Simulation summary

Al3PAs2 (Imm2) (at 8 GPa) was studied in GFN1-xTB (tight binding), where its volume equals 19.6 Å³/atom. K2PbHfTe4 (P2/m, #10) was studied in DFT (r2SCAN), where its volume equals 35.3 Å³/atom. Within SCAN, sulvanite-type copper vanadium telluride is found to have a volume of 24.8 Å³/atom. BaZnO2 (barium zinc oxide) (Cmcm, #63) was studied in rigid-ion Morse (force field), where its volume equals 15.5 Å³/atom. In experiments on BaZnO2 (P3121), the volume is 17.00 Å³/atom (diffraction). Within DFT (LDA), LaPd2In (R-3m, #166) is found to have a volume of 21.0 Å³/atom. In the lab, LaPd2In (P63/mmc) shows a volume of 21.84 Å³/atom (293 K, diffraction). Within DFT (PBEsol), chalcopyrite zinc silicon nitride (external pressure of 10 GPa) is found to have a volume of 9.8 Å³/atom. AuIrS2 (R-3m, #166) (-2% [0001] uniaxial strain) was studied in hybrid DFT (HSE06), where its volume equals 19.1 Å³/atom. Within SOGGA11, ZnTlInSnP4 (I-4, #82) is found to have a volume of 24.9 Å³/atom. ScAgSSe (R-3m, #166) was studied in N12, where its volume equals 20.3 Å³/atom. ordered ZnS0.5Se0.5 (P3m1, #156) (+0.75% [0001] uniaxial strain) was studied in DFT (r2SCAN), where its volume equals 21.2 Å³/atom. Within EAM (force field), Cu2NiCo (P4/mmm, #123) is found to have a volume of 11.4 Å³/atom. Within revTPSS, ordered AlP0.75As0.25 (P-4m2, #115) (+1.6% [100] uniaxial strain) is found to have a volume of 21.3 Å³/atom. MgTl2Te4 (R-3m) was studied in BEEF-vdW, where its volume equals 38.2 Å³/atom. Within DFT (PBEsol), HfIn5 (Cmmm) is found to have a volume of 22.9 Å³/atom. BaSr3Ni4Si4 (I4mm, #107) was studied in hybrid DFT (HSE06), where its volume equals 24.5 Å³/atom. TaVSn2 (I4mm, #107) (external pressure of 3 GPa) was studied in DFT (PBEsol), where its volume equals 19.8 Å³/atom. BeLiVO4 (I-4, #82) (biaxially strained by +0.75% in the (100) plane) was studied in optB88-vdW, where its volume equals 11.2 Å³/atom. ordered Mg0.5Cd0.5O (R3m, #160) (biaxially strained by +2.4% in the (0001) plane) was studied in DFT (PBEsol), where its volume equals 14.4 Å³/atom. Sc2TiZn3 (Cmmm, #65) was studied in DFT (PBEsol), where its volume equals 16.9 Å³/atom. Within MACE-MPA-0+D3(BJ) (machine-learned potential), Mg2CdZnTe4 (Cm, #8) is found to have a volume of 32.6 Å³/atom. Within vdW-DF3-opt1, ScIrSn (F-43m, #216) is found to have a volume of 20.9 Å³/atom. Within PET-MAD-S 1.6 (machine-learned potential), PbWO3 (Pm-3m, #221) is found to have a volume of 12.8 Å³/atom. Within SevenNet-0 (machine-learned potential), Rh2ZnSi2 (P4/mbm) is found to have a volume of 14.1 Å³/atom. PtCu2Al2 (P3m1) was studied in hybrid DFT (HSE06), where its volume equals 14.9 Å³/atom.